At the r2SCAN meta-GGA level, orthorhombic V13Mo3 (Amm2) shows a volume per atom of 13.7 Å³ per atom.
According to r2SCAN meta-GGA, tetragonal LaIrInGa4 (P4/mmm) has a volume per atom of 20.3 Å³ per atom.
At the r2SCAN meta-GGA level, MoGaAl4 (Cmc21) shows a volume per atom of 15.3 Å³ per atom.
At the r2SCAN meta-GGA level, orthorhombic Ir4Cu2B3 (Amm2) shows a volume per atom of 11.2 Å³ per atom.
According to r2SCAN meta-GGA, cubic La5Ru3Ga2 (I213) has a volume per atom of 24.3 Å³ per atom.
According to r2SCAN meta-GGA, rhombohedral Cs2CuAl3F12 (R-3m) has a volume per atom of 14.2 Å³ per atom.
According to r2SCAN meta-GGA, rhombohedral La2Ir7 (R-3m) has a volume per atom of 18.3 Å³ per atom.
According to r2SCAN meta-GGA, monoclinic Tl2CaPtO6 (P21/c) has a volume per atom of 13.0 Å³ per atom.
According to r2SCAN meta-GGA, rhombohedral K4BaV6O18 (R3c) has a volume per atom of 17.2 Å³ per atom.
At the r2SCAN meta-GGA level, cubic ZrWFe4 (F-43m) shows a volume per atom of 13.9 Å³ per atom.
At the r2SCAN meta-GGA level, orthorhombic Fe2NiPt3 (Cmmm) shows a volume per atom of 13.7 Å³ per atom.
According to r2SCAN meta-GGA, pyrochlore Eu2Ir2O7 has a volume per atom of 12.4 Å³ per atom.
At the r2SCAN meta-GGA level, rhombohedral Sc4ZrAl2 (R-3m) shows a volume per atom of 21.7 Å³ per atom.
According to r2SCAN+rVV10, monoclinic C10H11BrClNO3 (P21) has a volume per atom of 9.9 Å³ per atom.
According to r2SCAN meta-GGA, Li14Cd2O9 (P-3) has a volume per atom of 9.9 Å³ per atom.
According to r2SCAN+rVV10, Tl2PdI2Br2 (Pmm2) has a volume per atom of 36.3 Å³ per atom.
According to r2SCAN+rVV10, rhombohedral Na2HgSnCl6 (R3) has a volume per atom of 26.0 Å³ per atom.
At the r2SCAN meta-GGA level, orthorhombic La3Si5 (Cmcm) shows a volume per atom of 22.6 Å³ per atom.
According to r2SCAN meta-GGA, Fe5Ir4 (I4/mmm) has a volume per atom of 13.2 Å³ per atom.
According to r2SCAN meta-GGA, CeRhPb (P-62m) has a volume per atom of 23.1 Å³ per atom.
At the r2SCAN+rVV10 level, trigonal Mn3Te2Se4 (P3m1) shows a volume per atom of 22.6 Å³ per atom.
At the r2SCAN meta-GGA level, orthorhombic Ca2InGa2 (Cmmm) shows a volume per atom of 24.4 Å³ per atom.
Experimentally, C5H4O2N2 (P21) has a volume of 10.17 Å³/atom (294 K, diffraction). At the r2SCAN+rVV10 level, monoclinic C5H4O2N2 (P21) shows a volume per atom of 9.3 Å³ per atom.
According to r2SCAN+U, triclinic EuFeP2O7 (P-1) has a volume per atom of 12.2 Å³ per atom.
According to r2SCAN meta-GGA, monoclinic ScCuSi3 (P2/m) has a volume per atom of 15.8 Å³ per atom.
According to r2SCAN meta-GGA, monoclinic K2Rh2NpS6 (C2/m) has a volume per atom of 23.0 Å³ per atom.
According to r2SCAN meta-GGA, rhombohedral Li3Sc3ZrS8 (R-3m) has a volume per atom of 19.2 Å³ per atom.
At the r2SCAN meta-GGA level, orthorhombic Ba3In5 (Cmcm) shows a volume per atom of 34.8 Å³ per atom.
At the r2SCAN meta-GGA level, Sc2RuB6 (Pbam) shows a volume per atom of 9.5 Å³ per atom.
According to r2SCAN+rVV10, triclinic C11H18N2O3S2 (P-1) has a volume per atom of 9.1 Å³ per atom.
According to r2SCAN meta-GGA, monoclinic La2PdSn2 (C2/m) has a volume per atom of 27.8 Å³ per atom.
At the r2SCAN meta-GGA level, orthorhombic SrNi5Zn7 (Imm2) shows a volume per atom of 13.9 Å³ per atom.